Computed values

According to the learned potential PET-OMATPES, at its own relaxed structure and not DFT's, Fe2SiO4F [I41/amd] has a volume after relaxation with a machine learning potential of 11.68 Å³ per atom, a MLFF-predicted E_form after MLFF relaxation of -2.221 eV/atom and a ΔE_MLIP vs. competing phases (all phases MLIP-relaxed) of 9 meV atom⁻¹. At the the learned potential PET-MAD, at its own relaxed structure and not DFT's level, Ca2OsC [Immm] shows a volume after relaxation with a machine learning potential of 23.62 Å³ per atom, a MLFF-predicted E_form after MLFF relaxation of -0.041 eV/atom and a ΔE_MLIP vs. competing phases (all phases MLIP-relaxed) of 98 meV atom⁻¹. At the the learned potential PET-MAD, at its own relaxed structure and not DFT's level, Ac3BO6 [Cm] shows a volume after relaxation with a machine learning potential of 16.42 Å³ per atom, a MLFF-predicted E_form after MLFF relaxation of -3.298 eV/atom and a ΔE_MLIP vs. competing phases (all phases MLIP-relaxed) of 138 meV atom⁻¹. At the the learned potential PET-MAD, at its own relaxed structure and not DFT's level, Li2AgF4 [P21/c] shows a volume after relaxation with a machine learning potential of 12.62 Å³ per atom, a MLFF-predicted E_form after MLFF relaxation of -2.304 eV/atom and a ΔE_MLIP vs. competing phases (all phases MLIP-relaxed) of 71 meV atom⁻¹. According to the learned potential PET-MAD, at its own relaxed structure and not DFT's, AgZnTaTe4 [P222] has a volume after relaxation with a machine learning potential of 34.53 Å³ per atom, a MLFF-predicted E_form after MLFF relaxation of -0.332 eV/atom and a ΔE_MLIP vs. competing phases (all phases MLIP-relaxed) of 64 meV atom⁻¹. At the the learned potential PET-OMATPES, at its own relaxed structure and not DFT's level, CrSiO4 [Pmn21] shows a volume after relaxation with a machine learning potential of 8.62 Å³ per atom, a MLFF-predicted E_form after MLFF relaxation of -2.506 eV/atom and a ΔE_MLIP vs. competing phases (all phases MLIP-relaxed) of 108 meV atom⁻¹. At the the learned potential PET-MAD, at its own relaxed structure and not DFT's level, MoP2O8 [P1] shows a volume after relaxation with a machine learning potential of 14.54 Å³ per atom, a MLFF-predicted E_form after MLFF relaxation of -2.121 eV/atom and a ΔE_MLIP vs. competing phases (all phases MLIP-relaxed) of 52 meV atom⁻¹. At the the learned potential PET-OMATPES, at its own relaxed structure and not DFT's level, ordered K0.5Na0.5VO2 [R-3m] shows a volume after relaxation with a machine learning potential of 11.32 Å³ per atom, a MLFF-predicted E_form after MLFF relaxation of -2.322 eV/atom and a ΔE_MLIP vs. competing phases (all phases MLIP-relaxed) of 24 meV atom⁻¹. At the the learned potential PET-OMATPES, at its own relaxed structure and not DFT's level, NaU2Br6 [P-3] shows a volume after relaxation with a machine learning potential of 28.94 Å³ per atom, a MLFF-predicted E_form after MLFF relaxation of -1.644 eV/atom and a ΔE_MLIP vs. competing phases (all phases MLIP-relaxed) of 102 meV atom⁻¹. At the the learned potential PET-OMATPES, at its own relaxed structure and not DFT's level, Rb3Cr2H3F6 [R3m] shows a volume after relaxation with a machine learning potential of 16.28 Å³ per atom, a MLFF-predicted E_form after MLFF relaxation of -2.206 eV/atom and a ΔE_MLIP vs. competing phases (all phases MLIP-relaxed) of 73 meV atom⁻¹. According to the learned potential PET-MAD, at its own relaxed structure and not DFT's, ThPb [I4/mcm] has a volume after relaxation with a machine learning potential of 30.63 Å³ per atom, a MLFF-predicted E_form after MLFF relaxation of -0.337 eV/atom and a ΔE_MLIP vs. competing phases (all phases MLIP-relaxed) of 183 meV atom⁻¹. In the lab, ThPb (I41/amd) shows a volume of 29.15 Å³/atom (diffraction). According to the learned potential PET-MAD, at its own relaxed structure and not DFT's, LaMg2RuO6 [C2/m] has a volume after relaxation with a machine learning potential of 13.21 Å³ per atom, a MLFF-predicted E_form after MLFF relaxation of -2.383 eV/atom and a ΔE_MLIP vs. competing phases (all phases MLIP-relaxed) of 141 meV atom⁻¹.